Computed values

compound	space group	case	measured	theory	remark	result
In4Al2P3As3	P3m1	-	-	GGA-PBE	-	cell volume per atom 26 Å3/atom
Sr2TiSnO6	I4/m	pressurized to 2.5 GPa	-	GGA-PBEsol	-	cell parameter a 5.546 angstrom; c 7.990 angstrom; mass per unit volume 5.916 g/cm3; average distance from each atom to its closest neighbor 2.079 angstrom; Ti-site bond length averaged over the 6 nearest neighbours 1.945 angstrom
GaBNAs	P-6m2	under uniaxial strain of +2% in the [11-20] direction, other dimensions fixed	-	PBE+D3(BJ)	without LO-TO splitting	maximum zone-center phonon frequency (no LO-TO splitting) 885 1/cm
GdRuNiSi2	I-4m2	under uniaxial strain of +1.5% in the [001] direction	-	GGA-PBE	-	average transverse strain -0.397 %
magnesium indium oxide	I4/mmm	-	-	GGA-PBEsol	doubtful: it includes the strain energy of another functional's geometry	E_f -1.5 eV atom⁻¹
skutterudite iridium triphosphide	-	-	-	GGA-PBEsol	doubtful: the gap is so narrow that the bands may be crossed or inverted	calculated minimum direct band gap 0.410 eV
Ag4TeO5	P-1	-	-	SevenNet-l3i5 (machine-learned potential)	-	cell volume per atom 15 Å3/atom
W2Se3S	-	nanosheet, +0.5% equibiaxial in-plane strain	-	PW91	-	m_e* 0.37 mₑ
Ga2PAs	Cm	under uniaxial strain of -0.8% in the [001] direction	-	GLLB-SC	-	harmonic mean of the directional hole effective masses 0.225 mₑ
Pb4CdSe3Te2	Cm	-	-	PW91	doubtful: it includes the strain energy of another functional's geometry	E_f -0.5 eV atom⁻¹
Nb3CrCN2	I4mm	at 6 GPa	-	MACE-MPA-0 (machine-learned potential)	-	cell volume per atom 11 Å3/atom
Ti2GaS4	Fd-3m	pressurized to 9 GPa	-	GGA-PBEsol	-	calculated bandgap 0.0 eV
YScN2	P4/mmm	under uniaxial strain of -1% in the [110] direction	-	GGA-PBEsol	-	cell parameter a 3.302 angstrom; c 4.683 angstrom; mass per unit volume 5.264 g/cm3; average distance from each atom to its closest neighbor 2.321 angstrom; shortest bond length from Y to its first coordination sphere 2.321 angstrom; longest Y–X distance (X = first-shell neighbor) 2.349 angstrom
KRbMn2F6	Fm-3m	biaxial ε_∥ = +1.5%, (001) plane	-	GGA-PBEsol	-	maximum spin magnetic moment on a single atom 4.855 μB
2H-tungsten disulfide	-	under uniaxial strain of -0.75% in the [11-20] direction	-	SevenNet-l3i5+D3(BJ) (machine-learned potential)	-	softest optical mode frequency at q = 0 (negative if unstable) 20.01 1/cm
LiBiNb2O6	P4/mmm	-	-	HSE	-	calculated bandgap 0.0 eV
HfZrS3Se	P3m1	-	-	HSE06@PBE	-	calculated bandgap 1.2 eV
GaAlO3	R3m	-	GaAlO3 (alloy, R-3c): band gap 6.45 eV (film, XPS energy-loss onset)	GGA-PBEsol	-	calculated bandgap 2.7 eV
yttrium orthoaluminate	Pm-3m	fixed LaAlO3 cell	-	MACE-MPA-0 (machine-learned potential)	-	arithmetic mean of the Voigt and Reuss shear moduli 104.8 GPa; VRH Young's modulus 251.4 GPa; second-order elastic constant C11 256.4 GPa; second-order elastic constant C12 80.85 GPa; second-order elastic constant C44 118.0 GPa; isotropic Poisson ratio (VRH) 0.199
CdZn2S3	P3m1	(0001) biaxial strain, ε_∥ = +1.6%, ε_⊥ = 0	-	HSE06@PBE	-	calculated bandgap 2.5 eV
Hf2NP	R-3m	-	-	GGA-PBE	-	electronic density of states near the Fermi level (within about 0.2 eV) 0.228 states/eV per atom; Fermi velocity averaged over the Fermi surface 4.122 10⁵ m/s
Ni6BSn2	P-62m	-	-	MACE-MPA-0 (machine-learned potential)	-	arithmetic mean of the Voigt and Reuss shear moduli 38.37 GPa; VRH Young's modulus 105.8 GPa; second-order elastic constant C11 192.5 GPa; second-order elastic constant C12 141.8 GPa; second-order elastic constant C13 120.8 GPa; second-order elastic constant C33 166.7 GPa
In2Ga2AlN5	R3m	-	-	DFT-LDA	-	m_e* 0.26 mₑ
Mn3Fe4Co	C2/m	-	-	MEAM (force field)	-	softest optical mode frequency at q = 0 (negative if unstable) 21.44 1/cm
HfSnTe2Se2	C2	under uniaxial strain of +0.75% in the [100] direction	-	GGA-PBE	-	m_e* 0.59 mₑ
Sn4SSe3	Pm	-	-	rVV10	-	cell volume per atom 28 Å3/atom
CaMgF4	Pmn21	-	-	PET-MAD-S 1.6+D3(BJ) (machine-learned potential)	-	cell volume per atom 11 Å3/atom
Cd2PCl	R3m	biaxial ε_∥ = +0.8%, (0001) plane	-	GGA-PBEsol	-	energy relative to the unstrained structure 0.902 meV per atom; mean in-plane stress σ_∥ (positive = tensile) 0.831 GPa
MgGaTe2I	P2/m	-	-	GGA-PBEsol	-	E_f -0.4 eV atom⁻¹
Sc2ZrN2S2	P-6m2	-	-	GGA-PBE	-	mass per unit volume 3.783 g/cm3; average distance from each atom to its closest neighbor 2.366 angstrom; cell parameter a 3.499 angstrom; c 11.31 angstrom; Sc-site bond length averaged over the 6 nearest neighbours 2.513 angstrom
InBNAs	P-6m2	-	-	PBE+D3(BJ)	-	cell volume per atom 18 Å3/atom
Hf2TiO6	Immm	-	-	r²SCAN	doubtful	harmonic mean of the directional hole effective masses 0.666 mₑ